First-principles data

BLYP run on La4310 in Cmce finished: average volume per atom = 13.0 A^3/atom [lab value: volume = 12.16 Å³/atom (diffraction)]
r2SCANh run on cubic double perovskite barium zinc tungstate finished: high-frequency dielectric constant = 4.36
LAK run on C15 V₂Zr in Fd3̄m finished: heat of formation = 0.02 eV/atom
rVV10 run on heazlewoodite (nickel subsulfide) finished: average volume per atom = 13.8 A^3/atom [lab value: volume = 13.60 Å³/atom (diffraction)]
r2SCAN+D4 run on cubic GaMo₄S₈ finished: spin moment at the Mo site = 0.18 μB
r2SCAN run on tetragonal barium titanate finished: cell parameter a = 3.983 Å, lattice parameter c = 4.135 Å [lab value: a = 4, c = 4.03 Å (tetragonal perovskite (E2_1))]
OFR2 run on β-iron disilicide finished: spin moment at the Fe site = 0.00 μB
OFR2 run on Au₃Tm in Pmmn finished: heat of formation = -0.76 eV/atom